Computed values

r²SCAN+rVV10 predicts that MgPdBi2 (#139) has a theoretical density of 9.55 g/cm³, an E_compound − E_competing phases of 123 meV/atom, an atomisation energy per atom of 3.08 eV/atom and a N(E_F) of 0.40 per eV per atom.
r²SCAN gives Ru3O8 (P21/c) a theoretical density of 5.61 g/cm³, an E_compound − E_competing phases of 49 meV/atom and an atomisation energy per atom of 4.72 eV/atom.
r²SCAN+rVV10 gives Ag3AsO4 (trisilver arsenate) (#218) (spin-restricted) a V/N of 14.2 Å³/atom. Measurements on Ag3AsO4 (P-43n) find a volume of 14.31 Å³/atom (diffraction).
r²SCAN predicts that LiCa2CuSeS2 (#166) has a bulk modulus of 60 GPa.
HSE06 gives Ba3Ta4ReO15 (#127) (remark: the magnetic order is undecided) a net magnetization of 0.00 μ_B/atom.
r²SCAN+U gives CaFeRuO4 (#186) a theoretical density of 5.34 g/cm³ and an E_compound − E_competing phases of 188 meV/atom.
r²SCAN+U gives Cu2ZnNiO5 (R-3m) (remark: the magnetic order is undecided) a highest magnetic moment on any atom of 1.56 μB, a J_s of 0.26 T, an unsigned degree of spin polarisation at E_F of 100 % and a lowest energy among non-FM spin configurations, referenced to FM of -140 meV per magnetic atom.
r²SCAN gives MnAlSi2 (#62) a theoretical density of 4.35 g/cm³, an E_compound − E_competing phases of 146 meV/atom, an atomisation energy per atom of 4.13 eV/atom and a N(E_F) of 0.20 per eV per atom.
r²SCAN+U gives RhMo3O12 (#1) a V/N of 12.9 Å³/atom.
r²SCAN gives Ta2MoC2 (#139) a theoretical density of 12.94 g/cm³, an E_compound − E_competing phases of 95 meV/atom, an atomisation energy per atom of 7.82 eV/atom and a N(E_F) of 0.35 per eV per atom.
r²SCAN predicts that CuV4O10 (#5) has a theoretical density of 3.84 g/cm³, an atomisation energy per atom of 5.73 eV/atom and a N(E_F) of 0.20 per eV per atom.
r²SCAN predicts that Be2AlPN4 (#115) has a formation energy per atom of -1.00 eV/atom.